According to GGA-PBEsol, Cd substituting for Zn (next to 3 S and 1 Se) in Zn2SSe (space group P3m1) (1 in 18) has a cell length a of 3.897 angstrom, a c lattice constant of 6.400 angstrom, a ⟨d⟩ from the doped site to its 4 NNs of 2.534 angstrom and a volume change per atom of 1.390 %.
According to GGA-PBEsol, Ba$_2$AlTaO$_6$ (space group Fm$\bar{3}$m, #225) has a mean clamped-ion dielectric constant of 4.712, a zero-frequency electronic refractive index (directional average) of 2.171 and a birefringence (n$_e$ − n$_o$) of 0.000.
According to r²SCAN, a (11$\bar{2}$0) surface slab of MoN (about 9 Å thick) has a calculated band-gap energy of 0.00 eV.
At the GGA-PBE level, PtCoAl$_4$ (space group I422, #97) shows a cell length a of 5.939 angstrom, a c lattice constant of 5.207 angstrom, a theoretical density of 6.546 g/cm^3, a ⟨d$_{NN}$⟩ of 2.553 angstrom and a mean nearest-neighbour (NN) distance of platinum for a coordination number of 10 of 2.563 angstrom.
According to GGA-PBE, neutral v$_{\mathrm{Al}}$ in ordered Ga$_{0.5}$Al$_{0.5}$As (space group Pmc2$_1$, #26) (32-atom cell) has a calculated largest gap near E$_F$ of 0.707 eV and a calculated energy gap between occupied and unoccupied states of 0.000 eV.
At the GGA-PBE level, neutral v$_{\mathrm{Al}}$ (next to 1 As and 3 Sb) in Ga$_2$Al$_2$As$_3$Sb (space group R3m, #160) (32-atom cell, from the pure elements) (remark: doubtful) shows an E$_f$ of 1.99 eV.
In experiments on H2NiO2 (P-3m1), the volume is 7.80 Å³/atom (293 K, diffraction). According to rev-vdW-DF2, H$_2$NiO$_2$ (space group P$\bar{3}$m1, #164) has an average volume per atom of 7.6 A^3/atom.
According to GGA-PBE, ordered Al$_{0.125}$Ga$_{0.875}$N (space group P3m1, #156) has an average volume per atom of 11.6 A^3/atom.
According to GGA-PBE, Ga substituting for Si (site 1 of 2) in YSi2NbO8 (space group I-4m2) (25% Ga) has a total magnetization of the cell of 0.999 μB and a largest local spin magnetic moment μ$_{spin}$ of 0.119 μB.
According to GGA-PBE, Cd$_{\mathrm{Al}}$ in ScIn$_2$AlO$_6$ (space group R3, #146) (1 in 4) has a total magnetization of the cell of 0.999 μB and a largest local spin magnetic moment μ$_{spin}$ of 0.099 μB.
At the HSE06@PBE level, a (100)-oriented rutile GeO$_2$ surface (space group P4$_2$/mnm, #136) (8.9 Å film) shows an electron affinity of 5.88 eV.
According to HSEsol, a two-dimensional (2D) nanosheet of 3R-MoSSe (1 layer) (remark: doubtful) has an electron affinity of 4.28 eV.
According to DFT-LDA, MgZn$_2$O$_3$ (space group P3m1, #156) has a cell length a of 3.194 angstrom and a c lattice constant of 7.774 angstrom.
At the GGA-PBE level, a two-dimensional (2D) nanosheet of AlB$_2$N$_3$ (remark: doubtful: the cell and its end members may not have kept one structure) shows a mixing enthalpy ΔH$_{mix}$ with respect to BN and AlN in the same 2D structure of 122.4 meV/atom.
At the CHGNet 0.3.0 (machine-learned potential) level, a (010)-oriented B19′ NiTi surface (6.0 Å film) shows a surface formation energy of 1.33 J/m^2.
According to GGA-PBE, a (100)-oriented Cu$_2$TlSe$_2$ surface (space group I4/mmm, #139) (5.7 Å film) has a calculated band-gap energy of 0.00 eV.